C12H12N6O8 (P21/c): theory against experiment

Volume
- calculated, r2SCAN+rVV10: 9.21 Å³/atom
- experiment: 9.86 Å³/atom (293 K, diffraction)